Computed values

Formula, Symmetry, System, measured, Theory, Result
GeSb2Se4, R-3m, -, -, DFT (LDA), lowest zone-center optical phonon frequency (negative if imaginary) 38.82 1/cm
Ta3VO8, Cmmm, -, -, PET-OMat-S (machine-learned potential), lowest zone-center optical phonon frequency (negative if imaginary) 89.53 1/cm
GaGeSbSe4, I-4m2, -, -, MACE-MPA-0 (machine-learned potential), lowest zone-center optical phonon frequency (negative if imaginary) -77.06 1/cm
AuCdSb, F-43m, -, -, PET-OMat-S (machine-learned potential), lowest zone-center optical phonon frequency (negative if imaginary) 59.24 1/cm
alpha-cristobalite SiO2, P41212, +1.2% uniaxial strain along [100], "unstrained SiO2 (P41212): electronic permittivity = 2.21 (in the basal plane); unstrained SiO2 (low-cristobalite, P41212): refractive index = 1.484 (at 589 nm, 298 K, synthetic, mean index, white light, immersion)", DFT-PBEsol, lowest zone-center optical phonon frequency (negative if imaginary) 41.08 1/cm; mean clamped-ion dielectric constant 2.235; polarization-averaged long-wavelength refractive index 1.495
rock-salt ScS, Fm-3m, +0.75% biaxial strain in the (110) plane, -, DFT-r2SCAN, lowest zone-center optical phonon frequency (negative if imaginary) 299.9 1/cm
SnGeSe4, P-3m1, -, -, DFT (LDA), lowest zone-center optical phonon frequency (negative if imaginary) 27.76 1/cm
B2 silver fluoride, -, +2% isotropic strain within the (001) plane, -, DFT (LDA), lowest zone-center optical phonon frequency (negative if imaginary) 153.8 1/cm
AuCuSn2, P-3m1, -, -, DFT-PBE, lowest zone-center optical phonon frequency (negative if imaginary) 77.38 1/cm
Pb3Mg2S4Se, R3m, -, -, MACE-MPA-0 (machine-learned potential), lowest zone-center optical phonon frequency (negative if imaginary) 29.68 1/cm
cubic lithium bismuthide, Fm-3m, -2.25% axial strain in the [111] direction, -, revPBE, lowest zone-center optical phonon frequency (negative if imaginary) 150.4 1/cm
L10 TiGa, P4/mmm, "under uniaxial strain of +2.4% in the [001] direction, other dimensions fixed", -, MACE-MPA-0 (machine-learned potential), lowest zone-center optical phonon frequency (negative if imaginary) 147.4 1/cm